* InTlMg2H6 (space group P4/mmm), biaxially strained by +2.4% in the (100) plane: PET-OMat-S (machine-learned potential) average volume per atom 13.4 Å³ per atom
* SrHfP2 (space group R-3m), at 1 GPa: LDA average volume per atom 21.1 Å³ per atom
* Cu3PAs (space group P-6m2), at 4 GPa: GGA-PBEsol average volume per atom 16.2 Å³ per atom
* thallium bismuth selenide (space group R-3m): PET-MAD-S 1.6 (machine-learned potential) average volume per atom 30.1 Å³ per atom
* ordered InP0.25As0.75 (space group Pmm2): PET-MAD-S 1.6 (machine-learned potential) average volume per atom 27.7 Å³ per atom
* tungsten diarsenide (space group C2/m), +1.5% uniaxial deformation along [100]: GGA-PBE average volume per atom 17.5 Å³ per atom
* ordered ZrS0.5Se1.5 (space group P3m1): PBE+D3(BJ) average volume per atom 23.7 Å³ per atom
* magnesium metastannate (space group R-3), ordered R-3 structure with 38% unlike-atom pairs: MACE-MPA-0 (machine-learned potential) average volume per atom 11.7 Å³ per atom
* chalcopyrite copper gallium diselenide (space group I-42d), biaxially strained by -0.75% in the (001) plane: LDA average volume per atom 20.8 Å³ per atom; vs experimental value: unstrained CuGaSe2 (I-42d): volume 21.76 Å³/atom (293 K, diffraction)
* ordered GaAs0.5Sb0.5 (space group P3m1): PBE+D3 average volume per atom 26.6 Å³ per atom
* Na2TlAlCl6 (space group P4/mmm): GGA-PBEsol average volume per atom 29.8 Å³ per atom
* ordered Zr0.5Hf0.5O2 (space group P-4m2), under 3 GPa pressure: PET-OMAD-S (machine-learned potential) average volume per atom 10.8 Å³ per atom
* Co2Fe (space group I4/mmm): EAM (force field) average volume per atom 11.3 Å³ per atom
* FeGa4 (space group Im-3m): GGA-PBE (remark: doubtful) average volume per atom 17.5 Å³ per atom
* copper(II) fluoride (space group Pbca): rVV10 average volume per atom 11.4 Å³ per atom; vs experimental value: CuF2 (P21/c): volume 11.57 Å³/atom (diffraction)
* tantalum pentoxide (space group Cmmm), +3% uniaxial deformation along [100]: RPBE average volume per atom 14.5 Å³ per atom; vs experimental value: unstrained Ta2O5 (Pmmm): volume 12.73 Å³/atom (diffraction)
* HfSnGe2O8 (space group I-4): GGA-PBEsol average volume per atom 10.3 Å³ per atom
* SnZrS4 (space group Cmmm): r²SCAN average volume per atom 23.2 Å³ per atom
* ZrTi2HfO8 (space group Pmm2): SevenNet-0 (machine-learned potential) average volume per atom 13.2 Å³ per atom
* Cs2PbSnI6 (space group P4/m), at 6 GPa: SevenNet-l3i5 (machine-learned potential) average volume per atom 39.4 Å³ per atom
* PtAu2 (space group P63/mmc): PET-OMat-S (machine-learned potential) average volume per atom 17.4 Å³ per atom
* Al2TiLa3O9 (space group P4/mmm), +1% uniaxial deformation along [110]: PET-OMat-S (machine-learned potential) average volume per atom 11.6 Å³ per atom
* Pb2CdMgO4 (space group P4mm): LDA average volume per atom 16.7 Å³ per atom
* Zr2TiN3 (space group P21/m), -2% biaxial strain in the (010) plane: SevenNet-0 (machine-learned potential) average volume per atom 11.2 Å³ per atom
* NiCoMn2 (space group Pmmm), biaxially strained by +0.75% in the (100) plane: GGA-PBE average volume per atom 11.4 Å³ per atom
* In7Cu2Ag2Au (space group P2): GGA-PBEsol average volume per atom 19.9 Å³ per atom
* low cristobalite (silica), under 3 GPa pressure: GGA-PBEsol average volume per atom 12.6 Å³ per atom; vs experimental value: SiO2 (P41212) at ambient pressure: volume 14.27 Å³/atom (diffraction)
* WMoS2Te2 (space group P-6m2), -1% uniaxial strain along [0001]: LDA average volume per atom 19.9 Å³ per atom
* ordered Mg0.4Cd0.6O (space group Imm2): SevenNet-0 (machine-learned potential) average volume per atom 15.0 Å³ per atom
* Ni2CoB3 (space group C2/m), under 3 GPa pressure: r²SCAN average volume per atom 7.7 Å³ per atom
* zinc-blende tin carbide (space group F-43m): GGA-PBE average volume per atom 16.5 Å³ per atom
* NbInBa4O8 (space group C2/m): GGA-PBE average volume per atom 17.0 Å³ per atom